Calculated properties

Calculations on the neutral Ga vacancy (site 1 of 3) in Ga3 In5 S3 Se5 [P1] (vs. pure elements, 32 atoms/cell) with PBE+D4 (remark: doubtful: it includes the strain energy of another functional's geometry) yield a formation energy E<sub>f</sub> of 2.6 eV. Calculations on Mg2CdZn3Se6 [P31m] with LDA yield a bulk modulus K of 60 GPa. With PBEsol, we obtain for Cd2 Mg1 Se4 Zn1 [I-4] a formation energy of -0.7 eV/atom. Calculations on As2 Ru2 Sr1 [I4/mmm] with LDA yield a DOS near E<sub>F</sub> (about ±0.2 eV) of 0.341 states/eV per atom. With PBEsol, we obtain for the Mn1 Mo1(010) surface [Cmmm] (film thickness 8.5 Å) a work function Φ of 4.7 eV. With PBEsol, we obtain for the Ga2 S1 Se1(100) surface [Pmn2<sub>1</sub>] (film thickness 3.7 Å) an ionization potential (IP) of 5.8 eV. With revPBE, we obtain for the As1 Nb2 P1(100) surface [Imm2] (film thickness 6.8 Å) a calculated E<sub>gap</sub> of 0.0 eV. Calculations on Hf4TeSe6S [P3m1] with LDA (remark: doubtful: it includes the strain energy of another functional's geometry) yield an energy of mixing ΔE<sub>mix</sub> (reference states: Hf<sub>2</sub>Se<sub>3</sub>S and Hf<sub>2</sub>TeSe<sub>3</sub>, both in space group P-3m1) of -0.171 meV per atom. With r2SCAN, we obtain for Zn at the Ga position (site 2 of 4) in Ca3 Ga8 [Immm] (12.5% Zn-doped) a lattice parameter a of 4.337 Å, a lattice parameter b of 4.098 Å, a cell length c of 25.91 Å, an avg. dopant–NN distance (3 neighbors) of 2.473 Å and a relative change in volume per atom of -1.422 %. Calculations on Bi substituting for Si (site 3 of 3) in Pt2Pd2GeSi3 [Pm] (under -1.6% of biaxial strain in the (001) plane (on the ordered crystal's own axes), 8.33% Bi) with PBEsol yield a DOS near E<sub>F</sub> (about ±0.4 eV) of 0.319 states/eV per atom. Calculations on neutral Al on the Zn site in Al1 Zn1 [R-3m] (50 atoms per supercell) with LDA (remark: doubtful: the k-mesh, or the interpolation on it, may be too coarse) yield a DOS near E<sub>F</sub> (about ±0.4 eV) of 0.300 states/eV per atom. With PBEsol, we obtain for LaRu3Si2 [P6/mmm] a DOS near E<sub>F</sub> (about ±0.4 eV) of 0.886 states/eV per atom. With r2SCAN, we obtain for a (110) film of ThSiO4 (about 13 Å thick, with S for the outermost O) an ionization potential (IP) of 6.2 eV. With r2SCAN+D3(BJ)-ATM, we obtain for tiemannite (mercury(II) selenide) a volume per atom of 29 Å³/atom. As measured, it has a volume of 27.98 Å³/atom (diffraction). With LDA, we obtain for corundum-type In2O3 [R-3c] a formation energy of -1.9 eV/atom. In the lab, it shows a formation enthalpy of -925.92 kJ/mol (α, 298 K). With revPBE, we obtain for Sb at the Si position (next to 4 Si, 1 Ta and 3 Ti) in Si8 Ta1 Ti3 [Amm2] (12.5% Sb-doped) a DOS near E<sub>F</sub> (about ±0.4 eV) of 0.489 states/eV per atom. With WC, we obtain for chalcopyrite CuTlSe<sub>2</sub> a volume per atom of 26 Å³/atom. As measured, it has a volume of 24.81 Å³/atom (diffraction). With r2SCAN+D3(BJ), we obtain for the hexagonal gallium monophosphide(10-10) surface (film thickness 10.0 Å) an electron affinity (EA) of 3.8 eV. Experimentally, GaP (F-43m) has an electron affinity of 4 eV (300 K). With PBEsol, we obtain for the neutral Cd vacancy in Be1 Cd1 S4 Zn2 [P3m1] (vs. pure elements, 32 atoms/cell) a formation energy E<sub>f</sub> of 2.9 eV. Calculations on C substituting for N (site 2 of 6) in Y3Sc2AlN6 [P3m1] (5.56% C) with r2SCAN yield a total spin moment per cell of 0.961 μ_B and a maximum local spin moment of 0.296 μ_B. With PET-OMat-S+D3(BJ) (machine-learned potential), we obtain for the neutral P vacancy (site 3 of 3) in Al4 As1 P3 [Cm] (vs. pure elements, 32 atoms/cell) a formation energy E<sub>f</sub> of 3.8 eV. Calculations on Mo substituting for Co in Cr3Co3Ir2 [P-6m2] (1 in 9) with LDA yield a lattice parameter a of 5.101 Å, a cell length c of 4.050 Å, an avg. dopant–NN distance (12 neighbors) of 2.559 Å and a relative change in volume per atom of 2.183 %. With revPBE+D3, we obtain for the Hg5 Se2 Te3(100) surface [Imm2] (film thickness 9.2 Å) an ionization potential (IP) of 5.0 eV. Calculations on the Ag4 Bi2 Ca1(10-10) surface [R-3m] (film thickness 4.2 Å) with PBE yield an average distance from each atom to its closest neighbor of 2.876 Å, a distance between the top and bottom atomic planes of the slab of 4.669 Å and a minimum nearest-neighbour distance of 2.756 Å. Calculations on a (100) surface slab of SiO<sub>2</sub> (silicon(IV) oxide) (ca. 13 Å thick, outermost oxygen exchanged for sulfur) with PBE yield an average distance from each atom to its closest neighbor of 1.810 Å, a z<sub>max</sub> − z<sub>min</sub> of the atomic positions of 13.45 Å and a minimum distance d<sub>min</sub> from a substitution site to any atom in the rest of the slab of 2.071 Å. Calculations on the neutral Ga vacancy (next to 4 P) in As1 Ga4 P3 [Amm2] (32 atoms per supercell) with r2SCAN+D3(BJ) (remark: doubtful: the moment doesn't fit the electron count, so bands are partly filled on this k-mesh) yield a total spin moment per cell of 1.534 μ_B and a maximum local spin moment of 0.214 μ_B. Calculations on the MnP-type platinum monosilicide(010) surface (film thickness 7.2 Å) with PBE+rVV10L yield a DOS near E<sub>F</sub> (about ±0.2 eV) of 0.375 states/eV per atom. With r2SCAN, we obtain for the (110) surface of IrCuAl2 [Cmme] (8.7 Å film) a DOS near E<sub>F</sub> (about ±0.2 eV) of 0.356 states/eV per atom. Calculations on a (110) surface slab of Be1 Ni1 (ca. 11 Å thick, outermost beryllium exchanged for zinc) with PBE+SOC yield a calculated E<sub>gap</sub> of 0.0 eV. Calculations on a neutral Y-on-Zn antisite in Y2ZnS4 [Fd-3m] (28-atom cell) with PBEsol yield a calculated widest band gap in the vicinity of the Fermi level of 1.069 eV and a calculated HOMO-LUMO gap of 0.000 eV. With r2SCAN, we obtain for the (010) surface plane of Na<sub>2</sub>SeO<sub>4</sub> (disodium selenate) [Fddd] (film thickness 12.9 Å) an ionization potential (IP) of 7.4 eV. With rSCAN, we obtain for the Cu4 Zn1(110) surface [I4/m] (film thickness 8.2 Å) a DOS near E<sub>F</sub> (about ±0.2 eV) of 0.309 states/eV per atom.